formula  symmetry  case  method  volume [Å³ per atom]  observed
3C-SiC  F-43m  -2% biaxial strain in the (111) plane  rSCAN  10.0  unstrained SiC (F-43m): volume 10.35 Å³/atom (diffraction)
Al3CuNi2  P4mm  -  PW91  12.8  -
B2 RuTi  Pm-3m  -  MACE-MPA-0 (machine-learned potential)  14.6  volume 14.47 Å³/atom (diffraction)
CuO  P6_3/mmc  -  PET-MAD-S 1.6 (machine-learned potential)  12.3  CuO (C2/c): volume 9.85 Å³/atom (diffraction)
CoNiGeSi  Pmn21  -  r2SCAN  12.4  -
Ge3NiPd5  Amm2  -  WC  14.5  -
In2AlP2Sb  I-4m2  -  PET-MAD-S 1.6 (machine-learned potential)  26.5  -
AlGa2In3N6  P31m  -3% uniaxial strain along [0001]  GFN1-xTB (tight binding)  14.7  -
Br2SeSi  C2/m  -  LDA  24.9  -
AlLaPb  I4_1md  -  r2SCAN  28.1  -
NiS3Sb  C2/m  -  rev-vdW-DF2  19.3  -
AlAuIN  R3m  -  rev-vdW-DF2  20.5  -
GaN4Sc3  R-3m  -  PBEsol  10.7  -
NbO4Ru  Cmmm  -  PET-OMat-S (machine-learned potential)  11.5  -
In2AlN2Sb  I-4m2  -  PBE  18.9  -
AlCuO2  Cmc2_1  at 2.5 GPa  PBEsol  10.5  AlCuO2 (R-3m) at ambient pressure: volume 10.04 Å³/atom (diffraction)
LaO3Y  P3m1  -1.2% biaxial strain in the (11-20) plane  PBE  15.0  -
GeO3Pb  R32  -  MACE-MPA-0 (machine-learned potential)  13.3  GeO3Pb (R-3): volume 17.08 Å³/atom (293 K, diffraction)
h-O3W  P6/mmm  at 3 GPa  LDA  14.5  O3W (P6/mmm) at ambient pressure: volume 14.99 Å³/atom (diffraction)
Chevrel-phase AgMo6S8  -  +1.5% uniaxial strain along [1-100]  PBE  18.6  -
alpha-NaS  -  -2% biaxial strain in the (0001) plane  PBE  22.1  unstrained NaS (R-3m): volume 26.23 Å³/atom (diffraction)
Ag7Fe2O6Rb  C2/m  -  PBE+U  16.6  -
Se  P3_121  -0.75% biaxial strain in the (0001) plane  PBE+D3(BJ)  24.2  unstrained Se (P3221): volume 27.10 Å³/atom (diffraction)
GeO4Si  Cmmm  +2% uniaxial strain along [100]  PBEsol  8.8  -